DFT-r2SCAN gives Sc6IrAg5 (Cmmm, no. 65) a compression modulus of 97 GPa.
Experiment gives Li2MgGeO4 (Pmn21) a band gap of 5.47 eV (orthorhombic Pmn2_1, powder, 300 K, diffuse reflectance spectroscopy). DFT-HSE06 predicts that Li2MgGeO4 (Pmn21) has a computed direct gap Eg^dir of 5.81 eV.
r²SCAN+rVV10 predicts that Ba5Zn6 (Cmmm, no. 65) has a formation enthalpy of -0.16 eV/atom.
Experiment gives Gd2ZnTiO6 (P21/c) a band gap of 3.8 eV (powder, diffuse reflectance). r²SCAN+U+rVV10 predicts that Gd2ZnTiO6 (P21/c) has a computed Eg of 3.56 eV.
DFT-HSE06 predicts that TaV2O6 (P1, no. 1) has a formation enthalpy of -2.73 eV/atom.
r²SCAN+U gives Co7O2(AsO6)(AsO4) (Imma, no. 74) a crystallographic density Dx of 5.57 g/cm^3 and a ΔE vs. competing phases of -34 meV/atom.
DFT-PBEsol gives Sc6Co5 (I4/mmm, no. 139) a mean atomic volume of 15.5 Å³ per atom.
HSEsol predicts that Ag4Zn7In4GeTe16 (I-4, no. 82) has a formation enthalpy of -0.41 eV/atom.
HSE06+D3 gives Ag2BeSnS4 (I-4, no. 82) a computed direct gap Eg^dir of 2.22 eV, a crystallographic density Dx of 4.81 g/cm^3 and a ΔE vs. competing phases of -3 meV/atom.
DFT-r2SCAN gives HfFe3Co8Ga4 (R-3m, no. 166) a magnetic moment per atom of 1.03 μB per atom.
r²SCAN+rVV10 gives La4AuBr5 (C2/m, no. 12) a crystallographic density Dx of 5.73 g/cm^3, a ΔE vs. competing phases of 33 meV/atom, a cohesive energy per atom of 4.52 eV/atom and a Fermi-level density of states of 0.45 per eV per atom.
As measured, Pt3Te4 (R-3m) has a volume of 23.21 Å³/atom (diffraction). vdW-DF-cx gives mitrofanovite Pt3Te4 a mean atomic volume of 23.3 Å³ per atom.